First-principles data

Within hybrid DFT (HSE06), Rb2CdF2Cl2 (I4/mmm) (at 3 GPa) is found to have a theoretical bandgap energy of 5.51 eV.

Within hybrid DFT (HSE06), tetragonal ZrO2 (P4_2/nmc) (under 15 GPa) is found to have a theoretical bandgap energy of 5.70 eV. Experiment gives ZrO2 (tetragonal, P42/nmc) at ambient pressure a band gap of 5.8 eV.

Within DFT (LDA), trigonal WSeS (P-3m1) ((4,4) superlattice) is found to have a theoretical bandgap energy of 0.71 eV. Experimentally, WSeS (P3m1) has an optical gap of 1.9 eV (film, 1 layer, 0 K, photoluminescence).

Within M08-HX, wurtzite Si0.5Ge0.5 (P6_3mc) ((0001)-plane biaxial strain: -2.4%) is found to have a theoretical bandgap energy of 2.74 eV. Measurements on Si0.5Ge0.5 (alloy, amorphous) find an optical gap of 1.45 eV (film, hydrogenated a-Si,Ge:H, about 50 at.% Ge, glow discharge, Tauc plot).

monoclinic InSe (C2/m) (shear strain of +2.25% between the [010] and [100] directions) was studied in rev-vdW-DF2 (remark: doubtful: two programs disagree under rev-vdW-DF2), where its theoretical bandgap energy equals 0.67 eV. When unstrained InSe (hexagonal) is measured, the band gap is 1.32 eV (30 K).

rhombohedral CaB2HfO6 (R-3c) was studied in hybrid DFT (HSE06), where its theoretical bandgap energy equals 6.96 eV.

Within DFT (PBEsol), wurtz-stannite MgCu2SiSe4 (+2.4% [010] uniaxial strain, lateral dimensions fixed) is found to have a theoretical bandgap energy of 0.75 eV.

tetragonal TiSi4C5 (I-4) ((001)-plane biaxial strain: +3.6%) was studied in DFT (PBEsol), where its theoretical bandgap energy equals 1.78 eV.

Within mBEEF, orthorhombic ordered TaAs0.5P0.5 (Pmc2_1) is found to have a theoretical bandgap energy of 0.00 eV.

Within LAK, BaNi3Li2 (P6/mmm) is found to have a theoretical bandgap energy of 0.00 eV.

Within DFT (LDA), orthorhombic MgS2 (Pnnm) (cell parameters taken from MgSe2) is found to have a theoretical bandgap energy of 1.45 eV.

trigonal CsRb2At3 (P-3m1) ((0001)-plane biaxial strain: -0.5%) was studied in DFT (LDA), where its theoretical bandgap energy equals 3.00 eV.

Within hybrid DFT (HSE06), tetragonal ordered LiBeP0.5Sb0.5 (P4mm) (cell parameters taken from Li2Be2PAs) is found to have a theoretical bandgap energy of 0.98 eV.

Within optB86b-vdW, monoclinic Sr2CaMoO6 (C2/m) is found to have a theoretical bandgap energy of 2.39 eV. When Sr2CaMoO6 (P21/c) is measured, the optical gap is 2.7 eV (at room temperature, from the onset of optical absorption).

rhombohedral PdAu2Zn2 (R-3m) was studied in DFT (PBEsol), where its theoretical bandgap energy equals 0.00 eV.

rhombohedral Al4BP5 (R3m) was studied in hybrid DFT (HSE06), where its theoretical bandgap energy equals 1.88 eV.

Within hybrid DFT (HSE06), AuScS2 (R-3m) is found to have a theoretical bandgap energy of 2.14 eV.

Within DD-r2SCANH, GeBiTe2Se (C2) (-1% biaxial strain in the (001) plane) is found to have a theoretical bandgap energy of 0.85 eV.

HgTlAlSeTe3 (P1) was studied in HSEsol, where its theoretical bandgap energy equals 1.04 eV.

Within hybrid DFT (HSE06), tetragonal GaAl2N3 (I4/mmm) is found to have a theoretical bandgap energy of 3.99 eV. Experimentally, GaAl2N3 (alloy, P63mc) has a band gap of 4.87 eV (film, optical transmittance and reflectance).

Within r2SCAN+rVV10, MoPt2 (Immm) (-1.5% uniaxial strain along [100]) is found to have a theoretical bandgap energy of 0.00 eV.

Within r2SCAN+rVV10, monoclinic Te2P2Se (C2/m) is found to have a theoretical bandgap energy of 0.32 eV.

Within DFT (PBEsol), MgZnPt2O6 (R3) is found to have a theoretical bandgap energy of 1.13 eV.

Within DFT (LDA), Mo2W2Se7S (Cm) (-1.5% uniaxial strain along [001], other dimensions held) is found to have a theoretical bandgap energy of 0.83 eV.

orthorhombic NaCd2GaSe2S2 (Fmm2) was studied in rev-vdW-DF2, where its theoretical bandgap energy equals 1.16 eV.

Within hybrid DFT (HSE06), Ga4N2AsSb (P3m1) is found to have a theoretical bandgap energy of 0.00 eV.

orthorhombic Sc3Hf2AlRh6 (Immm) ((010)-plane biaxial strain: -1.2%) was studied in hybrid DFT (HSE06), where its theoretical bandgap energy equals 0.00 eV.

Within hybrid DFT (HSE06), rhombohedral PbTiO3 (R3c) is found to have a theoretical bandgap energy of 3.28 eV.

Within DFT (LDA), tetragonal Ta5Ru3 (P4/mmm) is found to have a theoretical bandgap energy of 0.00 eV.

Within DFT (PBEsol), orthorhombic YAuSSe (Cmm2) is found to have a theoretical bandgap energy of 0.28 eV.

monoclinic Al2S3 (Cm) was studied in r2SCAN+D3(BJ), where its theoretical bandgap energy equals 2.32 eV. In experiments on Al2S3 (wurtzite), the band gap is 4.1 eV (298 K).

quartz (SiO2) (P3_221) (under 12 GPa) was studied in DFT (r2SCAN), where its theoretical bandgap energy equals 7.33 eV. As measured, SiO2 (quartz, P3121) at ambient pressure has a band gap of 9.0 eV (approximate).